Computed values

Task: estimate the PET-OMAD-S (machine-learned potential) result for the (110) surface of TaCo2Al (P4/mmm) (3.9 Å film).
Answer: γ_surf 2.2 J m-2

Q: What does WC give for the (001) surface of TbN (Fm-3m) (4.9 Å film)?
A: The net magnetic moment μ is 3.0 μB per atom.

Task: estimate the PET-OMAD-S+D3(BJ) (machine-learned potential) result for ordered GaAs0.8Sb0.2 (Cm, #8).
Answer: wavenumber of the lowest-lying optical phonon at the Brillouin zone centre (negative if imaginary) 54.22 cm⁻¹

Q: What does LDA give for neutral Se on the Mo site (next to 6 Se) in ordered MoSe1.5Te0.5 (P3m1, #156) (24-atom cell, from the pure elements) (remark: doubtful: it includes the strain energy of another functional's geometry)?
A: The defect formation enthalpy ΔHf is 4.6 eV.

Task: estimate the LDA result for Pd3PtGeSi3 (Pm, #6) (remark: doubtful: it includes the strain energy of another functional's geometry).
Answer: enthalpy of mixing ΔH_mix from the Pm end members Pt4GeSi3 and Pd4GeSi3 -8.818 meV per atom

Task: estimate the PBEsol result for Cd substituting for Bi in Bi2Al4O9 (Pbam) (1 in 4).
Answer: energy of substitution 2.7 eV

Q: What does LDA give for the (111) L12 LuGa3 surface (4.8 Å film)?
A: The E_vac − EF is 3.8 eV.

Task: estimate the PBEsol result for the (11-20) In3AsSb2 surface (P-3m1, #164) (8.2 Å film) (remark: doubtful).
Answer: density of states within about 0.2 eV of the Fermi energy 0.393 states/eV per atom

Q: What does r2SCAN give for Ga3PN2 (P-1)?
A: The volume per atom is 14 Å³ per atom.

Q: What does PW91 give for the (010) Sc2Se3 surface (Pnma, #62) (7.6 Å film)?
A: The electron affinity (EA) is 4.6 eV.

Task: estimate the PBE+rVV10L result for rock-salt ScSb (Fm-3m).
Answer: density of states within about 0.2 eV of the Fermi energy 0.185 states/eV per atom and mean Fermi speed 6.607 10⁵ m/s

Task: estimate the PBE result for the (110) surface of SiO2 (I-4) (12.5 Å film).
Answer: electron affinity (EA) 4.3 eV
In the lab, SiO2 (amorphous) shows an electron affinity of 0.9 eV (300 K, approximate).

Task: estimate the PBEsol result for a neutral missing O atom in Bi2O2Se (I4/mmm, #139) (25-atom cell) (remark: doubtful).
Answer: calculated maximum bandgap in the neighbourhood of the Fermi energy 0.584 eV

Task: estimate the PET-OMat-S+D3(BJ) (machine-learned potential) result for CdHgBeZnS4 (Cm).
Answer: incompressibility 67 GPa

Q: What does PET-MAD-S 1.6+D3(BJ) (machine-learned potential) give for ordered In0.25Ga0.75Se0.75S0.25 (P3m1, #156)?
A: The elastic modulus C44 is 9.64 GPa.

Task: estimate the PET-MAD-S 1.6 (machine-learned potential) result for AuAlGa (F-43m, #216).
Answer: E_f -0.3 eV per atom

Task: estimate the PET-OMat-S (machine-learned potential) result for the (110) PtCu surface (P4mm, #99) (3.9 Å film).
Answer: γ_surf 1.8 J m-2

Q: What does HSE06@PBE give for wurtzite GaP (P63mc, #186)?
A: The calculated smallest direct gap is 2.032 eV.
Experiment gives GaP (P63mc) a band gap of 2.19 eV (nanostructure, film, 10 K, photoluminescence excitation).

Task: estimate the PBEsol result for a neutral missing Si atom in ThSiS (I4/mmm, #139) (30-atom cell, from the pure elements) (remark: doubtful).
Answer: defect formation enthalpy ΔHf 1.7 eV

Q: What does LDA give for a neutral missing Ba atom in BaAlBO3F2 (P-62c, #190) (48-atom cell)?
A: The calculated maximum bandgap in the neighbourhood of the Fermi energy is 6.242 eV and the calculated E_LUMO − E_HOMO is 0.000 eV.
When undoped BaAlBO3F2 (P-62c) is measured, the optical gap is 7.52 eV (UV absorption edge).

Task: estimate the PBEsol result for ordered Sc0.5Ga0.5N (P3m1, #156).
Answer: volume per atom 13 Å³ per atom

Task: estimate the PBE0@PBE result for ordered ZnS0.5Se0.5 (R3m, #160).
Answer: calculated bandgap 3.3 eV

Q: What does LDA give for a free-standing 2D crystal of W3SeS5 (remark: doubtful)?
A: The electron affinity (EA) is 4.1 eV.

Q: What does PBEsol give for the (110) surface of zinc-blende InSb (F-43m) (9.2 Å film)?
A: The electron affinity (EA) is 3.9 eV.
Experiment gives it an electron affinity of 4.59 eV (single crystal, (110) face, photoelectric threshold minus gap).